DFT results

* tetragonal ClCsHg [P4/nmm, no. 129]: HSE06 computed band gap 1.16 eV
* alpha-O2Te [P4_12_12, no. 92]: r²SCAN+rVV10 frequency of the softest optical mode at the Brillouin-zone center 59 cm-1, highest Γ-point phonon frequency including LO–TO splitting 800 cm-1
* cubic InPo [Fm-3m, no. 225]: r²SCAN+rVV10 E_f -0.24 eV atom⁻¹
* hexagonal CuLa3S7Sn [P6_3, no. 173]: r²SCAN, of the electrons alone, at long wavelengths refraction index 2.606, n_max − n_min 0.051
* cubic AuK2 [Fd-3m, no. 227]: PBE atomic volume 51.5 Å³ per atom
* monoclinic Br3Ir [C2/m, no. 12]: r²SCAN+rVV10 (remark: without LO-TO splitting) highest-frequency Γ mode without LO–TO splitting 225 cm-1
* monoclinic GaKO4Sn [P2_1/m, no. 11], temperature: 300: Boltzmann equation in PET-MAD, on a structure that the potential relaxed and DFT didn't relative coherence contribution to the lattice thermal conductivity at 300 K (BTE, machine-learned potential) 7 %, proportion of heat-carrying phonon scattering due to 4-phonon interactions at 300 K (Peierls-Boltzmann equation, machine-learning force field) 5 %, phonon mean free path at 50% cumulative lattice thermal conductivity at 300 K (BTE, machine-learning potential) 16.4 nm
* tetragonal Be3Pd2Ru2 [I4/mmm, no. 139]: r2SCAN net magnetic moment μ 0.00 Bohr magnetons per atom
* SrCaSb [I4/mmm]: r2SCAN E_f -1.12 eV atom⁻¹
* Sr2RuIr3 [R-3m]: r2SCAN E_f -0.18 eV atom⁻¹
* hexagonal BScSi [P-6m2, no. 187]: PBEsol constant-volume pressure rise per kelvin at 300 K from DFT-PBEsol 3.58 MPa/K
* elpasolite Cl6Cs2NaSc: r²SCAN+rVV10 with independent particles and HSE06's gap, at 589 nm refractive-index anisotropy Δn at 589 nm (when below the direct energy gap) 0.000, refractive index at 589 nm (for photon energies below the direct gap) 1.74
* monoclinic GeKLaS4 [P2_1, no. 4]: HSE06 computed direct gap E_g^dir 3.51 eV [experimental value: band gap = 3.34 eV]
* tetragonal CoFeScSi2 [I-4m2, no. 119]: r2SCAN solar absorptance α_s (flat surface) 48 %, visible light transmittance of a film 200 nm thick 0.0 %, reflectivity at 633 nm 45 %, −Re(ε)/Im(ε) at a wavelength of 633 nm 0.07, 633 nm reflectivity contrast between light polarizations 24 points
* cubic CoO6Pb2Ta [Fm-3m, no. 225], without spin polarization: r²SCAN+U crystallographic density D_x 10.38 g/cc
* trigonal SrTe2Tl2 [P-3m1, no. 164]: r2SCAN E_f -1.00 eV atom⁻¹